Crystal & Space group & Case & Method & Remark & Result & lab value \\
\hline
C10H8N2S & P-1 & at 1.5 GPa & r2SCAN+D3(BJ)-ATM & - & hole effective mass (harmonic mean over directions) 2.874 m0 & - \\
monoclinic HgCd5S3Te3 & Cm & -1.6% (001) biaxial strain & r²SCAN & - & calculated Eg 0.6 eV & - \\
hexagonal HgCsNO3Cl2 & P63/mmc & +0.5% (10-10) biaxial strain & HSE & - & calculated direct band gap 4.637 eV; total energy per atom referenced to zero strain 0.030 meV per atom; mean in-plane stress (negative in compression) 0.060 GPa & unstrained HgCsNO3Cl2 (P63/mmc): band gap = 3.1 eV \\
monoclinic Sn4Cu2NbZr & Cm & at 16 GPa & GGA-PBEsol & - & atomic volume 17 Å³/atom & - \\
monoclinic Ru2As3P & Pm & -2.4% (001) biaxial strain & HSE & - & length of lattice vector a 5.198 Å; unit-cell parameter b 2.867 Å; unit-cell edge length c 6.159 Å; ρ 8.285 g/cm³; average nearest-neighbor distance 2.356 Å; shortest As–X distance (X in the first shell) 2.361 Å & - \\
tetragonal TaPb2ScO6 & P4/mmm & - & r²SCAN & - & length of lattice vector a 4.056 Å; unit-cell edge length c 8.197 Å; ρ 9.065 g/cm³; average nearest-neighbor distance 2.145 Å; shortest Pb–X distance (X in the first shell) 2.713 Å; largest Pb–ligand distance in the first coordination shell 3.064 Å & - \\
tetragonal MoW4Nb3 & I4/mmm & at 5 GPa & r²SCAN & - & atomic volume 16 Å³/atom & - \\
cubic ThCs2I6 & Fm-3m & - & GGA-PBEsol & - & isotropic Poisson ratio (VRH) 0.287; longitudinal sound velocity vl (polycrystalline) 1.843 km/s; transverse wave speed cT in a polycrystalline solid 1.007 km/s; Debye temperature derived from elastic moduli 92.84 K & - \\
trigonal germanium disulfide & P3121 & - & r²SCAN & doubtful & me* 0.57 m0 & - \\
tetragonal HfCrCN & I-4m2 & - & HSE12s & - & net spin moment 0.7 μB/atom & - \\
trigonal CdSbAs & P3m1 & - & HSE & - & atomic volume 25 Å³/atom & - \\
rhombohedral AlNi6 & R-3 & - & GGA-PBEsol & - & calculated Eg 0.0 eV & - \\
fcc Ar & Fm-3m & at 6 GPa & r2SCAN+D3(BJ) & doubtful & length of lattice vector a 4.593 Å; average nearest-neighbor distance 3.247 Å; shortest Ar–X distance (X in the first shell) 3.247 Å; largest Ar–ligand distance in the first coordination shell 3.247 Å; (V − V0)/V0 -34.77 % & Ar (α, fcc, Fm-3m) at ambient pressure: a = 5.316 Å (solid below -189.35 C) \\
tetragonal C6H8FNS2 & P41 & - & r2SCAN+D3(BJ) & doubtful & hole effective mass (harmonic mean over directions) 3.698 m0 & - \\
cubic Rh2MnMg & Fm-3m & - & DFT-LDA & not the ground state & DOS near EF (about ±0.2 eV) 1.101 states/eV per atom; mean magnitude of the group velocity on the Fermi surface 2.286 10⁵ m/s; spin polarization near the Fermi level 59.91 %; highest spin magnetic moment among all atomic sites 3.282 μB & - \\
rhombohedral Cd7S5SeTe & R3m & at 4.5 GPa & MACE-MPA-0 (machine-learned potential) & - & atomic volume 21 Å³/atom & - \\
rhombohedral Bi2Sr3O4Te2 & R-3m & - & HSE06+D3(BJ) & without LO-TO splitting & highest phonon wavenumber at q = 0 (without LO–TO splitting) 427 cm^-1 & - \\
V2MoCoIr2Si3 & Amm2 & - & GGA-PBEsol & - & net spin moment 0.2 μB/atom & - \\
monoclinic ZnAg2SiSe2Te2 & C2 & - & GGA-PBEsol & doubtful: the gap is so narrow that the bands may be inverted & me* 0.06 m0 & - \\
monoclinic In4Na4Po3Te & Cm & - & OFR2 & - & calculated Eg 0.0 eV & - \\
CaRh2 & Fd-3m & - & r²SCAN & - & DOS near EF (about ±0.2 eV) 1.023 states/eV per atom & - \\
tetragonal AgNi2Zr5 & P-4m2 & - & GAM & - & calculated Eg 0.0 eV & - \\
orthorhombic ZnSn2PbTe4 & Pmm2 & - & r²SCAN & - & atomic volume 32 Å³/atom & - \\
tetragonal MgPb2SeTe2 & I4/mmm & - & DFT-LDA & - & atomic volume 29 Å³/atom & - \\